When Cd3ZnTe2Se2 (No. 35) (-0.75% uniaxial strain along [010]) is calculated with B3LYP, the calculated direct band gap is 1.920 eV.
When 2H-CuScO2 is calculated with HSE06, the calculated direct band gap is 3.763 eV. Experiment gives CuScO2 (3-layer polytype, R-3m) an optical gap of 3.88 eV (powder, UV-vis absorption spectra).